Computed values

## fluorite ThO₂
HSE06 results
calculated smallest valence-to-conduction band separation at the same k-point: 6.23 eV
calculated energy gap including spin-orbit interaction: 6.10 eV
lab value: band gap = 5.75 eV

## orthorhombic Ag₂CdGeS₄ (space group No. 31)
HSE06 results
calculated smallest valence-to-conduction band separation at the same k-point: 1.76 eV
lab value: Ag2CdGeS4 (orthorhombic, Pna2_1, Pna21): band gap = 2.32 eV

## AgCuZnGeTe4 (space group I-4)
HSE06 results
calculated smallest valence-to-conduction band separation at the same k-point: 0.42 eV
calculated energy gap including spin-orbit interaction: 0.19 eV
calculated density: 5.84 g/cm3
signed distance to the hull of all other phases (positive above): 20 meV/atom

## wurtzite-stannite Cu₂ZnGeS₄
HSE06 results
calculated smallest valence-to-conduction band separation at the same k-point: 1.78 eV
calculated energy gap including spin-orbit interaction: 1.77 eV
lab value: smallest direct gap = 2.38 eV (300 K, electrolyte electroreflectance), band gap = 2.07 eV (wurtz-stannite, indirect, E parallel to a, extrapolated to 0 K, polarised optical absorption)